First-principles data

When manganese telluride (MnTe) (P6_3/mmc) ((0001) in-plane biaxial strain of +2%, no out-of-plane cell relaxation) is calculated with WC (remark: doubtful), the near-Fermi-level density of states (DOS, window half-width ≈ 0.2 eV) is 0.323 states/eV per atom.

We ran SevenNet-l3i5 (machine-learned potential) on Fe3Co2Pd5 (C2/m) ((100)-plane biaxial strain: +0.8%) and found that its E_strain is 1.549 meV atom⁻¹ and its mean in-plane stress σ_∥ (positive = tensile) is 2.246 GPa.

We ran GFN1-xTB (tight binding) on InGa3Al2P2As4 (P1) (+2% strain applied along the [100] axis) and found that its average volume per atom is 23.2 Å³ per atom.

We ran DFT (PBE) on lanthanum lutetium oxide (LaLuO3) (P3m1) (remark: doubtful) and found that its effective mass of electrons is 1.23 m_0.

When IrSn2 (Fm-3m) is calculated with DFT (r2SCAN), the average volume per atom is 21.5 Å³ per atom. As measured, it has a volume of 21.22 Å³/atom (diffraction).

We ran PET-OMAD-S (machine-learned potential) on LaPd2As2 (I4/mmm) (+2% biaxial strain in the (001) plane, other dimensions held) (remark: without LO-TO splitting) and found that its top zone-centre optical mode is 225 cm^-1.

When LiRu3Si2 (P6/mmm) is calculated with DFT (PBE), the net magnetic moment μ is 0.18 μB per atom.

When antifluorite potassium hexabromoosmate is calculated with DFT (PBEsol), the formation energy from the elements is -1.02 eV/atom.

When NiAs-type MoN (P63/mmc) (+2.25% biaxial strain in the (0001) plane) is calculated with DFT (PBEsol), the average volume per atom is 10.1 Å³ per atom. In the lab, unstrained MoN (P63mc) shows a volume of 10.01 Å³/atom (diffraction).

We ran DFT (PBEsol) on Si2CO6 (C2) (under 2.5 GPa pressure) and found that its average volume per atom is 10.1 Å³ per atom.

When Fe2Ru3Ni3 (Pmmm) is calculated with DFT (PBEsol), the average volume per atom is 11.7 Å³ per atom.

When C40 molybdenum disilicide (+2.4% strain applied along the [1-100] axis) is calculated with HSEsol, the theoretical E_g is 0.50 eV.

We ran DFT (PBE) on NbW (Cmmm) (under 6 GPa pressure) and found that its theoretical E_g is 0.00 eV.

When ZrGeSiO6 (P2) is calculated with DFT (PBEsol) (remark: doubtful), the m_h* (harmonic average over directions) is 2.601 m_0.

We ran DFT (PBEsol) on Ga3P2As (Imm2) and found that its a-axis lattice constant is 3.896 Å, its b-axis length is 11.69 Å, its length of lattice vector c is 5.508 Å, its calculated density is 4.584 g/cm³ and its mean nearest-neighbour (NN) spacing is 2.367 Å.

When TiSnS2Se2 (P3m1) ((0001)-plane biaxial strain: -1%) is calculated with MACE-MPA-0+D3(BJ) (machine-learned potential), the E_strain is 2.159 meV atom⁻¹ and the mean in-plane stress σ_∥ (positive = tensile) is -1.584 GPa.

When Mn3Fe3GaBi (P-6m2) (-2% strain applied along the [0001] axis) is calculated with DFT (PBE), the near-Fermi-level density of states (DOS, window half-width ≈ 0.2 eV) is 0.805 states/eV per atom, the spin polarization near E_F is 18.49 %, the largest local spin magnetic moment μ_spin is 1.993 Bohr magnetons, the E_strain is 3.286 meV atom⁻¹ and the uniaxial stress (tension positive) is -4.356 GPa.

We ran MACE-MPA-0 (machine-learned potential) on PtAgCuAl (Pmmm) (+0.5% strain applied along the [010] axis) and found that its average volume per atom is 14.6 Å³ per atom.

When yttrium chromite (YCrO3) (R-3c) ((0001) in-plane biaxial strain of -1.5%, no out-of-plane cell relaxation) is calculated with DFT (r2SCAN), the net magnetic moment μ is 0.00 μB per atom.

We ran rev-vdW-DF2 on WMo3Se8 (P-6m2) (+1% biaxial strain in the (0001) plane) and found that its E_strain is 2.536 meV atom⁻¹ and its mean in-plane stress σ_∥ (positive = tensile) is 2.072 GPa.

We ran DFT (PBE) on ordered Ba0.5Sr0.5HfO3 (P4/mmm) (ordered P4/mmm structure with 67% unlike-atom pairs) and found that its a-axis lattice constant is 4.166 Å, its length of lattice vector c is 8.329 Å, its calculated density is 7.787 g/cm³ and its mean nearest-neighbour (NN) spacing is 2.254 Å.

When NaAgClBr (R3m) is calculated with DFT (PBE), the m_h* (harmonic average over directions) is 1.339 m_0, the Voigt–Reuss–Hill shear modulus is 4.21 GPa, the VRH-averaged elastic modulus E is 12.03 GPa, the elastic constant C11 is 37.14 GPa and the elastic constant C12 is 25.27 GPa.

We ran DFT (PBE) on ordered MgSn0.5Ge0.5O3 (R3) and found that its average volume per atom is 11.1 Å³ per atom.

We ran DFT (PBEsol) on GaAl2N3 (P3m1) ((0001)-plane biaxial strain: +1%) and found that its a-axis lattice constant is 3.167 Å, its length of lattice vector c is 15.08 Å, its calculated density is 4.200 g/cm³, its mean nearest-neighbour (NN) spacing is 1.912 Å, its smallest first-neighbour distance of aluminum is 1.902 Å and its distance from aluminum to the furthest atom in its first coordination sphere is 1.915 Å.

When ordered In0.5Ga0.5Se0.5Te0.5 (P-6m2) (+1.2% strain applied along the [11-20] axis) is calculated with PBE+D3, the E_strain is 1.330 meV atom⁻¹ and the uniaxial stress (tension positive) is 0.604 GPa.

We ran hybrid DFT (HSE06) on ordered Zr0.5Ti0.5S2 (P-3m1) ((0001)-plane biaxial strain: +1.2%) (remark: doubtful: the step to a band edge, which was taken from another method's bands, may not hold here) and found that its theoretical E_g is 0.82 eV.

When α-tungsten trioxide (P4/nmm) ((001)-plane biaxial strain: -0.8%) is calculated with PET-MAD-S 1.6 (machine-learned potential), the average volume per atom is 13.8 Å³ per atom. Experiment gives unstrained WO3 (P4/nmm) a volume of 13.83 Å³/atom (diffraction).

When ordered Hf0.5Zr0.5C (P4/mmm) is calculated with DFT (PBE), the near-Fermi-level density of states (DOS, window half-width ≈ 0.2 eV) is 0.132 states/eV per atom, the ħω_p (directional average) is 3.179 eV, the intraband plasma energy for polarisation parallel to the basal plane is 3.146 eV, the ħω_p,c is 3.243 eV, the direction-averaged resistivity scaling figure of merit (ρ_0λ) is 30.76 10⁻¹⁶ Ω m² and the in-plane ρλ product is 31.93 10⁻¹⁶ Ω m².

When ordered W0.5Mo0.5Te2 (P-6m2) is calculated with PBEsol+D3(BJ) (remark: doubtful), the ε_s is 20.1.

When InGa2Sb2As (P3m1) (under 6 GPa pressure) is calculated with DFT (LDA) (remark: doubtful: the gap is so narrow that the bands may be inverted), the effective mass of electrons is 0.03 m_0.

We ran B3LYP on LaBaAlTiO6 (F-43m) and found that its theoretical min. direct gap is 4.679 eV.

We ran PW91 on a two-dimensional (2D) nanosheet of boron arsenide (BAs) and found that its ionization potential is 4.94 eV.